- InSb [P2_1/m, No. 11]: DFT-PBEsol average volume per atom 27 Å³ per atom; vs lab value: InSb (F-43m): volume 33.85 Å³/atom (diffraction)